Q: What does WC give for hexagonal diamond Sn ((0001) biaxial strain, ε = -1%) (remark: without LO-TO splitting)?
A: The highest-frequency Γ mode without LO–TO splitting is 197 cm⁻¹.
In experiments on unstrained Sn (beta-Sn, body-centred tetragonal, I41/amd), the highest zone-centre phonon is 125.1 cm⁻¹ (300 K, Raman scattering).

Task: estimate the r2SCAN result for NiPt (P4/mmm) (on the lattice of RuPt) (remark: without LO-TO splitting).
Answer: highest-frequency Γ mode without LO–TO splitting 163 cm⁻¹

Task: estimate the PBEsol result for orthorhombic AuSnSb2 (No. 65) (under an applied pressure of 1 GPa) (remark: without LO-TO splitting).
Answer: highest-frequency Γ mode without LO–TO splitting 144 cm⁻¹

Task: estimate the PBEsol result for orthorhombic Zn2TaN3 (No. 36) (remark: without LO-TO splitting).
Answer: highest-frequency Γ mode without LO–TO splitting 829 cm⁻¹

Task: estimate the r2SCAN result for orthorhombic MnFe3Ni2Ge2 (No. 69) (remark: without LO-TO splitting).
Answer: highest-frequency Γ mode without LO–TO splitting 307 cm⁻¹

Task: estimate the Hartree-Fock result for hexagonal KSe (No. 194) (in the KTe lattice) (remark: without LO-TO splitting).
Answer: highest-frequency Γ mode without LO–TO splitting 273 cm⁻¹

Task: estimate the PBEsol result for tetragonal PdPtNi2GeSi (No. 99) (uniaxial strain ∥ [110]: -1.6%) (remark: without LO-TO splitting).
Answer: highest-frequency Γ mode without LO–TO splitting 417 cm⁻¹

Q: What does PBEsol give for GaPTe2 (R-3m) (remark: without LO-TO splitting)?
A: The highest-frequency Γ mode without LO–TO splitting is 207 cm⁻¹.